Simulation summary

| Formula | Symmetry | System | Functional | Remark | Result | measured |
|---|---|---|---|---|---|---|
| AlB2-type MgB$_2$ | No. 191 | +4.5% [1$\bar{1}$00] uniaxial strain | PET-OMAD-S (machine-learned potential) | - | minimum optical phonon frequency ω$_{min}$ at the Γ point (imaginary modes negative) 312.9 1/cm | - |
| MgZnSn$_2$O$_6$ | No. 146 | - | GW (G0W0 from PBEsol) | - | calculated minimum direct band gap 4.183 eV | - |
| BiSbS$_3$ | No. 160 | - | r2SCAN+rVV10 | - | volume 25.2 A^3/atom | - |
| Zr$_2$RuNb$_2$N$_5$ | No. 160 | - | PBEsol | doubtful | average DOS within approximately ±0.2 eV of the Fermi level 0.277 states/eV per atom | - |
| CdSnO$_2$ | No. 99 | same cell size and shape as MgSnO$_2$ | LDA | - | calculated E$_{gap}$ 0.43 eV | - |
| TeBr$_2$ | No. 136 | - | rev-vdW-DF2 | - | CBM effective mass 0.35 m_e | - |
| 2H-SnS2 | P-3m1 | +0.8% biaxial strain in the (0001) plane | PBE0 | - | calculated E$_{gap}$ 2.59 eV | unstrained SnS2 (hexagonal, P-3m1): band gap 2.3 eV |
| AgNiSn$_2$ | No. 164 | - | PBE | - | average DOS within approximately ±0.2 eV of the Fermi level 0.442 states/eV per atom; ⟨v$_F$⟩ 7.545 10⁵ m/s | - |
| ScIn$_3$O$_6$ | No. 146 | - | r2SCAN+rVV10 | doubtful: it includes the strain energy of another functional's geometry | formation enthalpy -2.41 eV/atom | - |
| ScGeSbTe4 | Cmme | - | SevenNet-0 (machine-learned potential) | - | compression modulus 39 GPa | - |
| YBiTe$_3$ | No. 160 | -0.8% (0001) biaxial strain | MACE-MPA-0+D3(BJ) (machine-learned potential) | - | E$_{strained}$ − E$_{unstrained}$ 0.837 meV per atom; average in-plane stress (tensile positive) -0.510 GPa | - |
| Tl$_2$LiFeF$_6$ | No. 164 | - | AM05 | - | max. atomic spin moment m$_s$ 4.098 μ_B | - |
| HfGe$_4$SiN$_8$ | No. 12 | -2.25% [001] uniaxial strain | PBE | - | CBM effective mass 0.24 m_e | - |
| Al$_8$P$_2$As$_3$Sb$_3$ | No. 156 | -1.2% [0001] uniaxial strain | HSE06@PBE | - | calculated minimum direct band gap 0.787 eV | - |
| IrNiCu$_4$Ga$_4$ | No. 99 | - | PBEsol | doubtful: the k-mesh, or the interpolation on it, may be too coarse | average DOS within approximately ±0.2 eV of the Fermi level 0.426 states/eV per atom | - |
| Ge2TiSbTe5 | P3m1 | -3% uniaxial strain along [11-20] | rev-vdW-DF2 | - | max. atomic spin moment m$_s$ 0.763 μ_B; E$_{strained}$ − E$_{unstrained}$ 4.822 meV per atom; uniaxial stress (tension positive) -1.633 GPa | - |
| CsI | No. 225 | +3% biaxial strain parallel to (001), zero out-of-plane strain | r²SCAN | - | CBM effective mass 0.37 m_e | unstrained CsI (CsCl type, Pm-3m): electron mass 0.96 m_e (polaron mass) |
| CrMoO$_6$ | - | 2D sheet, biaxial in-plane strain ε = +0.5% | LDA | doubtful | ionization energy 8.82 eV | - |
| Ca$_2$ScVO$_6$ | No. 87 | -1% (001) biaxial strain | PBE | - | lattice constant a 5.391 Å; lattice constant c 7.950 Å; ρ$_{calc}$ 3.911 g/cm3; average nearest-neighbor distance 2.011 Å; smallest first-neighbour distance of oxygen 1.873 Å; first-shell O bond distance (max.) 2.073 Å | - |
| Ti4C3Si | P63/mmc | - | PET-MAD-S 1.6 (machine-learned potential) | - | compression modulus 191 GPa | - |
| TaWTe$_4$ | No. 187 | - | r2SCAN+rVV10 | doubtful: it includes the strain energy of another functional's geometry | formation enthalpy -0.22 eV/atom | - |
| Ta3IrSi4 | Pm | - | vdW-DF-cx | - | average DOS within approximately ±0.2 eV of the Fermi level 0.365 states/eV per atom | - |
| CaHg$_2$P$_2$ | No. 139 | same cell size and shape as CaHg$_2$As$_2$ | PBE+D3(BJ) | - | average nearest-neighbor distance 2.611 Å; P-site bond distance averaged over the first neighbor shell 2.121 Å | - |
| Ge$_2$ZrTiO$_8$ | No. 3 | +0.75% (001) biaxial strain | PBE | - | volume 12.1 A^3/atom | - |
| Co$_3$Cu$_2$ | No. 71 | - | LDA | - | formation enthalpy 0.15 eV/atom | - |
| NbCr$_3$C$_4$ | No. 12 | opposite spins on successive (010) layers | PBE | - | magnetic moment per atom 0.00 Bohr magnetons per atom | - |
| YBiTeSe | No. 160 | - | PBEsol | - | lattice constant a 4.568 Å; lattice constant c 19.44 Å; ρ$_{calc}$ 7.154 g/cm3; average nearest-neighbor distance 2.966 Å | - |
| Hg6SSe3Te2 | P3m1 | on the lattice of Cd6SSe3Te2 | PBEsol | - | calculated E$_{gap}$ 0.00 eV | - |
| BN | No. 42 | - | HSE03 | - | calculated minimum direct band gap 5.631 eV | BN (hexagonal (h-BN), P63/mmc): smallest direct gap 6.4 eV (film, 300 K, photocurrent spectroscopy) |
| ZnSiN$_2$ | No. 187 | same cell size and shape as ZnGeN$_2$ | rVV10 | - | average DOS within approximately ±0.2 eV of the Fermi level 0.410 states/eV per atom; ⟨v$_F$⟩ 3.119 10⁵ m/s | - |
| FeCoB$_2$ | No. 119 | - | PBE | - | ρ$_{calc}$ 7.129 g/cm3; average nearest-neighbor distance 1.956 Å; lattice constant a 2.941 Å; lattice constant c 14.69 Å; mean distance between the cobalt site and the 7 closest atoms 2.112 Å | - |
| NaAuO | No. 123 | - | SevenNet-l3i5 (machine-learned potential) | without LO-TO splitting | maximum zone-center phonon frequency (no LO-TO splitting) 467 1/cm | - |